First-principles data

r2SCAN run on B2NP in P3m1, (11-20) surface, 7.2 Å film finished: VBM depth below vacuum = 5.00 eV
LDA run on rhombohedral WSTe in R3m, two-dimensional structure, 1 layer (remark: doubtful) finished: VBM depth below vacuum = 6.03 eV
PBEsol run on In2GaP3 in Imm2, (010) surface, 12.1 Å film finished: VBM depth below vacuum = 5.08 eV
PBE run on stishovite (SiO₂) in P4₂/mnm, (100) slab, 4.2 Å film finished: VBM depth below vacuum = 8.89 eV; vs measured: SiO2 (amorphous): ionisation energy = 9.4 eV
LDA run on tetragonal SnPb₃O₄ in I4mm, two-dimensional structure, 3 layers (remark: doubtful) finished: VBM depth below vacuum = 3.22 eV
PBE run on trigonal AlBN₂ in P3m1, (112̄0) slab, 4.3 Å film finished: VBM depth below vacuum = 4.87 eV
PBEsol+U run on orthorhombic TiO₂ in Pnma, (001) slab, 18.0 Å film finished: VBM depth below vacuum = 6.58 eV; vs measured: TiO2 (P42/mnm): ionisation energy = 7.36 eV (single crystal, (001) face, photoelectron spectroscopy)
BLYP run on trigonal InGa₂AsSb₂ in P3m1, (112̄0) slab, 8.8 Å film finished: VBM depth below vacuum = 4.33 eV
PBEsol+D3(BJ) run on monoclinic BiBr₃ in C2/m, two-dimensional structure, 2 layers finished: VBM depth below vacuum = 7.07 eV
HSE06@PBE run on InGaAlAs₃, thin film exposing the (100) face, about 8 Å thick ({100} on the underlying tetragonal axes), with Sb for the outermost As finished: VBM depth below vacuum = 4.65 eV
r2SCAN run on monoclinic RbAuI₃ in C2/m, (100) slab, 11.7 Å film finished: VBM depth below vacuum = 5.38 eV
PBE run on orthorhombic Ge₂NI in Pmn2₁, two-dimensional structure, 1 layer finished: VBM depth below vacuum = 4.98 eV
PBE+D3(BJ) run on orthorhombic SnO in Pmn2₁, two-dimensional structure, 2 layers finished: VBM depth below vacuum = 5.13 eV; vs measured: SnO (P4/nmm): ionisation energy = 4.65 eV (film, p-type, measured in air, photoelectron spectroscopy in air)
PBEsol run on tetragonal HfO₂, (100) slab, 8.9 Å film finished: VBM depth below vacuum = 5.11 eV
RPBE+D3(BJ) run on rhombohedral ordered GaSe₀.₅S₀.₅ in R3m, two-dimensional structure, 2 layers (remark: doubtful) finished: VBM depth below vacuum = 5.80 eV
PBE run on CdZn2O3 in Imm2, (010) surface, 10.2 Å film finished: VBM depth below vacuum = 6.10 eV